Simulation summary

Calculations on intermetallic ZrNiAl (P-62m) with DFT (PBE) yield a formation enthalpy of -0.66 eV/atom.

With DFT (PBE), we obtain for ordered Sn0.25Ge0.25Si0.5O2 (P321) (P321-ordered, unlike-pair fraction 100%) (remark: doubtful: it includes the strain energy of another functional's geometry) an E − E(P3 ordering) of -0.019 meV atom⁻¹.

With mBJ, we obtain for CuPt-ordered In0.5Ga0.5P ((0001) biaxial strain, ε = +1.5%) an electron effective mass of 0.14 m₀. In experiments on In0.5Ga0.5P (partially ordered, R3m), the electron mass is 0.08 m_e (film, from linear shift of interface free-electron to acceptor line in GaAs/In0.5Ga0.5P heterostructure, magneto-photoluminescence).

Calculations on GeLiMnO4 (P21/m) with PBE+U yield a max. atomic spin moment m_s of 3.870 μB.

Calculations on SnO2 (tin oxide) (P6222) with MACE-MPA-0 (machine-learned potential) yield a V/N of 23.0 Å³/atom. As measured, SnO2 (P42/mnm) has a volume of 11.92 Å³/atom (diffraction).

Calculations on ordered Ge0.2Si0.8C (P3m1) with DFT (PBEsol) yield a m_h* (harmonic average over directions) of 0.556 m₀.

Calculations on a two-dimensional structure of ordered W0.5Mo0.5Se2 with GLLB-SC (remark: doubtful) yield an electron effective mass of 0.47 m₀.

Calculations on YAlO3 (yttrium aluminum oxide) (R-3c) with MS2 yield a theoretical E_g of 5.46 eV.

Calculations on Ce2Ru3Pt3B4 (P6/mmm) (+1.5% uniaxial strain along [0001], other dimensions held) with DFT (PBEsol) yield a mean nearest-neighbour distance of 2.278 Å, a distance from cerium to the closest atom in its first coordination shell of 2.719 Å and a first-shell Ce bond distance (max.) of 2.719 Å.

With MACE-MPA-0 (machine-learned potential), we obtain for MgZr2O5 (magnesium zirconium oxide) (Cmcm) a formation enthalpy of -3.32 eV/atom.

Calculations on artroeite (AlF3H2O2Pb) with DFT (PBE) yield an a of 5.048 Å, a cell parameter along the b axis of 6.473 Å, a c lattice constant of 6.936 Å, a mass density of 5.197 g/cc, a mean nearest-neighbour distance of 1.491 Å and a distance from oxygen to the closest atom in its first coordination shell of 0.982 Å. In the lab, AlF3H2O2Pb (P-1) shows a = 6.27, b = 6.821, c = 5.057 Å (X-ray diffraction, on the paper's own axes) and a density of 5.47 g/cm³ (artroeite, single crystal, X-ray cell).

With PET-OMat-S (machine-learned potential), we obtain for alpha-Hf a V/N of 22.4 Å³/atom. When it is measured, the volume is 22.38 Å³/atom (diffraction).

Calculations on YLuO3 (yttrium lutetium oxide) (P3m1) with DFT (PBE) yield a lowest q = 0 optical phonon frequency ν_opt (minus sign if imaginary) of 116.6 1/cm, a direction-averaged optical dielectric constant of 4.361, a long-wavelength refractive index n_∞ averaged over polarisation directions of 2.088 and an extraordinary minus ordinary refractive index of -0.043.

With r2SCAN meta-GGA, we obtain for ZrS2 (zirconium sulfide) (Pca21) (-0.75% strain applied along the [100] axis) a m_h* (harmonic average over directions) of 0.483 m₀, an elastic strain energy of 0.552 meV atom⁻¹ and a σ_uniaxial (tensile > 0) of -1.177 GPa.

Calculations on Sr2TiSnO6 (P4/mmm) with HSE06 hybrid DFT yield a theoretical lowest direct band-gap energy E_dir of 3.851 eV.

With MS2, we obtain for Bi2Te3 (bismuth telluride) (R-3m) (+1.5% biaxial strain parallel to (0001), zero out-of-plane strain) (remark: doubtful: the gap is so narrow that the bands may be inverted) a m_h* (harmonic average over directions) of 0.070 m₀. Measurements on unstrained Bi2Te3 (R-3m) find a hole mass of 0.21 m_e (300 K).

With r2SCAN meta-GGA, we obtain for RbMnSb (rubidium manganese antimonide) (P4/nmm) a transverse wave speed c_T in a polycrystalline solid of 1.834 km s⁻¹ and a θ_D^el of 190.6 K.

Calculations on α-Br3CsSn (-1% strain applied along the [110] axis) with PBE+D3(BJ) yield a V/N of 39.5 Å³/atom.

With DFT (PBEsol), we obtain for ordered Ga0.5In0.5P0.5Sb0.5 (R3m) (-1.6% strain applied along the [0001] axis) a V/N of 26.6 Å³/atom.

With r2SCAN+D3(BJ), we obtain for AsBi5Se4Te5 (P3m1) a formation enthalpy of -0.26 eV/atom.

With GLLB-SC, we obtain for Ba2SrTi3O9 (barium strontium titanium oxide) (P4/mmm) (-4.5% strain applied along the [100] axis) a theoretical E_g of 3.72 eV.

With DFT (PBEsol), we obtain for ordered WGe0.2Si1.8 (Imm2) (-3.6% strain applied along the [010] axis) a density of states within about 0.4 eV of the Fermi energy of 0.166 states/eV per atom, an elastic strain energy of 21.79 meV atom⁻¹ and a σ_uniaxial (tensile > 0) of -14.30 GPa.

With AM05, we obtain for SnGe (P3m1) a density of states within about 0.2 eV of the Fermi energy of 0.086 states/eV per atom.

Calculations on intermetallic PdCuCoSn (F-43m) (under 5 GPa pressure) with DFT (PBEsol) yield an a of 6.045 Å, a mass density of 10.45 g/cc, a mean nearest-neighbour distance of 2.618 Å and an avg. NN distance at the Co site (8 neighbors) of 2.618 Å.